DFT results

## Ca₂MgSi₃ (R3̄m)
r2SCAN meta-GGA results
formation energy: -0.29 eV per atom

## TiIr₄Al₃ (I4/mmm)
DFT (PBEsol) results
volume: 13.8 Å³ per atom

## TaMnIrAl (F4̄3m), +0.75% uniaxial strain along [111]
DFT (PBEsol) results
volume: 14.0 Å³ per atom

## Cd₃S₂Se (Imm2)
r2SCAN meta-GGA results
remark: without LO-TO splitting
highest zone-center phonon frequency: 283 cm⁻¹

## ordered Sc₀.₈₇₅In₀.₁₂₅N (Cmmm)
DFT (PBEsol) results
volume: 11.3 Å³ per atom

## LaLu₃Te₄F₄ (Imm2)
SevenNet-0 (machine-learned potential) results
volume: 21.5 Å³ per atom

## LiTiNO (P6̄m2), on the lattice of LiHfNO
r2SCAN meta-GGA results
mean distance to the nearest neighbour: 2.083 Å
mean distance from the Ti site to its 5 nearest neighbours: 2.085 Å

## shcherbinaite (vanadium(V) oxide), +3% biaxial strain in the (100) plane
HSE06 hybrid DFT results
calculated smallest direct gap: 3.877 eV
measured: unstrained V2O5 (Pmmn): smallest direct gap = 2.3 eV (powder, diffuse reflectance)